Task: estimate the PBE+U result for rhombohedral ScMn2NbO6 in R3.
Answer: a 5.388 Å and unit-cell edge length c 14.38 Å
Experimentally, it has a = 5.326, c = 14.179 Å (synchrotron powder X-ray diffraction at room temperature).

Q: What does GGA-PBEsol give for Au5Ag6In3 in P3m1 (-2.25% biaxial strain in the (0001) plane)?
A: The a is 2.923 Å, the unit-cell edge length c is 33.30 Å, the ρ_calc is 13.32 g/cc, the mean nearest-neighbour (NN) spacing is 2.878 Å, the minimum distance from Ag to its nearest neighbors is 2.847 Å and the d_max from Ag to its first coordination shell is 2.996 Å.

Task: estimate the r²SCAN result for orthorhombic Ag6InSn in Pmm2 (+1.5% (100) biaxial strain).
Answer: a 2.978 Å, unit cell dimension b 9.635 Å, unit-cell edge length c 5.435 Å, ρ_calc 9.377 g/cc, mean nearest-neighbour (NN) spacing 2.909 Å and minimum distance from Ag to its nearest neighbors 2.874 Å

Q: What does GGA-PBE give for trigonal CdHgZnTe3 in P3m1 (uniaxial strain ∥ [11-20]: +0.8%)?
A: The a is 4.583 Å, the unit-cell edge length c is 11.24 Å, the ρ_calc is 6.146 g/cc, the mean nearest-neighbour (NN) spacing is 2.773 Å, the minimum distance from Te to its nearest neighbors is 2.675 Å and the d_max from Te to its first coordination shell is 2.866 Å.

Q: What does GGA-PBEsol give for layered perovskite potassium tetrafluoronickelate(II)?
A: The a is 4.005 Å, the unit-cell edge length c is 12.94 Å, the ρ_calc is 3.407 g/cc and the mean nearest-neighbour (NN) spacing is 2.172 Å.
Measurements on it find a = 4.01, c = 13.087 Å (298 K, powder X-ray diffraction).

Q: What does rev-vdW-DF2 give for GeH2 in P43212?
A: The a is 4.508 Å, the unit-cell edge length c is 7.548 Å, the ρ_calc is 3.232 g/cc, the mean nearest-neighbour (NN) spacing is 1.668 Å, the minimum distance from H to its nearest neighbors is 1.668 Å and the d_max from H to its first coordination shell is 1.668 Å.

Task: estimate the DFT-LDA result for rhombohedral Mg2TiGeO6 in R3 (uniaxial strain ∥ [0001]: -1%).
Answer: a 4.984 Å, unit-cell edge length c 13.47 Å, ρ_calc 4.557 g/cc, mean nearest-neighbour (NN) spacing 1.887 Å, minimum distance from Mg to its nearest neighbors 2.012 Å and d_max from Mg to its first coordination shell 2.138 Å

Q: What does GGA-PBE give for tetragonal BaSrScNbO6 in P4/nmm (uniaxial strain ∥ [110]: -2.4%)?
A: The a is 5.763 Å, the unit-cell edge length c is 8.347 Å, the ρ_calc is 5.499 g/cc, the mean nearest-neighbour (NN) spacing is 2.153 Å, the minimum distance from Ba to its nearest neighbors is 2.813 Å and the d_max from Ba to its first coordination shell is 3.021 Å.